compound & space group & case & method & remark & volume [Å³ per atom] & lab value \\
\hline
Nb-W-Au compound NbWAu2 & Pmmm, No. 47 & - & DFT-r2SCAN & - & 16.8 & - \\
Ba3SiSeS3O & R3m, No. 160 & - & MACE-MPA-0 (machine-learned potential) & - & 29.3 & - \\
Ta-V-Mn-Co compound Ta2VMnCo2 & C2/m, No. 12 & - & MACE-MPA-0 (machine-learned potential) & - & 13.3 & - \\
HgTe & F-43m & -2.4% biaxial strain in the (001) plane & DFT-PBEsol & - & 34.1 & unstrained HgTe (F-43m): volume = 33.85 Å³/atom (diffraction) \\
cesium potassium gold antimonide CsKAuSb & P21/m, No. 11 & - & DFT-r2SCAN & - & 38.0 & - \\
Lu-Zn-Ga compound LuZnGa3 & I4mm, No. 107 & - & PET-OMAD-S (machine-learned potential) & - & 17.9 & - \\
Ru-Cu-Al compound Ru2CuAl & P4/mmm, No. 123 & - & DFT-r2SCAN & - & 12.9 & - \\
potassium tin sulfide KSnS3 & P-1, No. 2 & - & DFT-PBEsol & - & 27.2 & - \\
Cd4Hg2Se2Te3S & C2 & - & Stillinger-Weber (force field) & - & 30.3 & - \\
δ-Pd2Al3 & P-3m1, No. 164 & 1.5 GPa & DFT-r2SCAN & - & 15.7 & - \\
W3VSe4Te4 & Pmm2, No. 25 & - & r2SCAN+rVV10 & - & 23.2 & - \\
Ag-Pd-Zn compound Ag2Pd3Zn & P4/mmm, No. 123 & - & HSE12 & doubtful: it relaxed to a cell whose proportions differ from the given one's by over 8% & 15.6 & - \\
calcium zinc oxide CaZnO2 & P4/mmm, No. 123 & - & AM05 & - & 11.8 & - \\
mercury lead chloride HgPbCl6 & R-3, No. 148 & - & PET-MAD-S 1.6+D3(BJ) (machine-learned potential) & - & 25.9 & - \\
magnesium cadmium zinc telluride MgCdZn3Te5 & R3m, No. 160 & - & DFT-r2SCAN & - & 30.9 & - \\
Be6S5O & P31m, No. 157 & (0001) biaxial strain, ε = +0.8% & r2SCAN+D3(BJ) & - & 12.9 & - \\
Pd7Li & Fm-3m & - & DFT-r2SCAN & - & 14.6 & - \\
scandium lead titanium oxide Sc2PbTiO6 & R3, No. 146 & - & MACE-MPA-0 (machine-learned potential) & - & 12.8 & - \\
WSTe & P-3m1, No. 164 & (0001) biaxial strain, ε = +0.8% & rev-vdW-DF2 & - & 21.9 & - \\
Sr-La-Ag-Sn compound SrLaAgSn & F-43m, No. 216 & - & MACE-MPA-0 (machine-learned potential) & - & 29.9 & - \\
alpha-Sn & - & 0.5 GPa & DFT-r2SCAN & - & 35.0 & Sn (Fd-3m) at ambient pressure: volume = 34.19 Å³/atom (diffraction) \\
Zr-Ta-Ir-Rh compound Zr6Ta3Ir2Rh & Cmmm, No. 65 & - & DFT-r2SCAN & - & 19.0 & - \\
Si5C & I-4m2, No. 119 & - & PET-OMAD-S (machine-learned potential) & - & 16.3 & - \\
Co-Pt compound Co2Pt & P-3m1, No. 164 & - & DFT-PBEsol & - & 12.3 & - \\